First-principles data

* Sr2TiHfO6 [P4/mmm]: PBE volume 13.3 Å³/atom
* MgB2SnO6 [R-3]: r²SCAN volume 9.6 Å³/atom [expt.: volume 9.55 Å³/atom (diffraction)]
* HfZr2VN4 [Pmm2]: PBE volume 11.4 Å³/atom
* one-dimensional long-period superstructure PdCu3 [P4/mmm]: PBEsol volume 12.2 Å³/atom [expt.: PdCu3 (P4mm): volume 12.61 Å³/atom (diffraction)]
* PbZnS2 [Cm]: PBEsol volume 24.1 Å³/atom
* Ag3Cd [P63/mmc], +2% uniaxial strain along [11-20]: PET-OMat-S (machine-learned potential) volume 18.6 Å³/atom
* Sc3SnC [Pm-3m]: PET-MAD-S 1.6 (machine-learned potential) volume 18.5 Å³/atom
* Hf2VNbSi4 [Pmmm]: PBE volume 16.0 Å³/atom
* K6NbPSe8 [R3]: PBEsol volume 30.7 Å³/atom
* Pb2AlTaO6 [P4/mmm]: MACE-MPA-0 (machine-learned potential) volume 12.7 Å³/atom
* AgInCuSn [Pmn21]: LDA volume 19.3 Å³/atom
* GeSi3 [R3m], at 4 GPa: PET-OMAD-S (machine-learned potential) volume 19.7 Å³/atom
* AuCuSn2 [P3m1]: PET-OMat-S (machine-learned potential) volume 21.6 Å³/atom
* HfMo2N3 [C2/m]: PET-OMat-S (machine-learned potential) volume 10.7 Å³/atom
* HfZrO4 [Pmmn]: MACE-MPA-0 (machine-learned potential) volume 11.5 Å³/atom
* Mg3CTe [Pm-3m], +1.6% biaxial strain in the (001) plane: PBEsol+D3(BJ) volume 17.8 Å³/atom